Computed values

[rMS-RPBEl] TaAu5, slab cut parallel to the (10-10) plane, ~13 Å thick ({11-20} of the parent hexagonal lattice): WF = 5.07 eV
[SevenNet-0 (machine-learned potential)] WC-type NbN: bulk modulus K = 316 GPa [experimental value: NbN (hexagonal epsilon-NbN, P63/mmc): bulk modulus 373.3 GPa (ceramic, 300 K, ultrasonic interferometry)]
[r2SCAN+D3(BJ)] orthorhombic V4C2Si in #63, neutral vanadium vacancy (Vac_V) (3-fold site), calculated in a cell of 42 atoms: DOS within ~0.4 eV of EF = 0.554 states/eV per atom
[r²SCAN] VIr2Zn in P4/mmm, (110) surface, 5.9 Å film: WF = 4.99 eV
[HSE12s] monoclinic NbWCrN3 in #8, neutral W vacancy (V_W), calculated in a cell of 24 atoms: total magnetic moment per cell = 0.004 μB, maximum local spin moment = 2.607 μB
[HSE03] rhombohedral Ru2PtNiAl4 (11-20) surface in #166, 6.3-Å-thick slab (remark: doubtful: it includes the strain energy of another functional's geometry): specific surface energy = 2.04 J m⁻²
[r²SCAN] tetragonal FeIr4Al3 in #123, neutral Al vacancy (V_Al) (site 2 of 3), calculated in a cell of 32 atoms: DOS within ~0.4 eV of EF = 0.166 states/eV per atom, spin polarization around the Fermi energy = 29.64 %, total magnetic moment per cell = 17.72 μB, maximum local spin moment = 3.471 μB
[HSE] tetragonal NbMn4P2 (0 0 1) surface in #136, 9.0-Å-thick slab: DOS within ~0.4 eV of EF = 0.520 states/eV per atom
[GGA-PBEsol] U2Ni12P7 in P-6, La substituting for U (18-fold site), 1 in 4: maximum local spin moment = 1.606 μB
[r2SCAN+rVV10] tetragonal Ba2Cu3BiO6 in #123: formation energy per atom = -1.62 eV per atom
[r2SCAN+rVV10] La2YNi2B2N3 in I4/mmm, (100) surface, 5.5 Å film (remark: doubtful): DOS within ~0.2 eV of EF = 0.478 states/eV per atom
[GGA-PBEsol] rhombohedral VRuCoSi3 in #160, substitutional Pd on the Ru site (Pd_Ru), substitution level 1/4: DOS within ~0.4 eV of EF = 0.638 states/eV per atom
[r²SCAN] TiSn3S6Se2 in C2, neutral S-on-Sn antisite (next to 4 S and 2 Se), 24-atom cell, from the pure elements: E_form = 2.46 eV
[HSE] tetragonal AgCr4MnSe8 in #119, substitutional Cl on the Se site (Cl_Se) (next to 3 Cr and 1 Mn), substitution level 1/16: total magnetic moment per cell = 33 μB, maximum local spin moment = 4.475 μB
[r²SCAN] Fe2Co4SiGe3 in Pmm2 (remark: doubtful: it includes the strain energy of another functional's geometry): energy relative to the composition-weighted average of FeCo2Ge2 and FeCo2Si2 in their Pmma forms = 3.172 meV atom⁻¹
[GGA-PBEsol] orthorhombic Ti2CuAlPt in #38: calculated energy gap = 0.00 eV
[r²SCAN] rhombohedral BaV3O8 in #148, substitutional Cl on the O site (Cl_O) (3-fold site), substitution level 1/24: substitution energy = 1.84 eV
[r2SCAN+D3(BJ)] TaMoS4 in P-6m2, Cl substituting for S (next to 3 Mo), 1 in 16: substitution energy = 0.61 eV
[r2SCAN+D3(BJ)-ATM+SOC] trigonal LaGeI in #164, 2D sheet, N = 2 layers (remark: doubtful): DOS within ~0.2 eV of EF = 0.298 states/eV per atom
[r2SCAN+rVV10] Co3Si in P63/mmc, Rh substituting for Co, 1 in 18: substitution energy = -0.13 eV
[GGA-PBEsol] tetragonal TaW4 (1 0 0) surface in #87, 10.7-Å-thick slab: WF = 4.45 eV
[GGA-PBEsol] hexagonal Sc6FeSe2 (10-10) surface in #189, 12.7-Å-thick slab: specific surface energy = 0.82 J m⁻²
[HSE] monoclinic Cd2Si2PAs3 in #5: formation energy per atom = -0.22 eV per atom
[LDA] trigonal Nb3VN4 (11-20) surface in #156, 7.8-Å-thick slab (remark: doubtful: it includes the strain energy of another functional's geometry): specific surface energy = 1.91 J m⁻²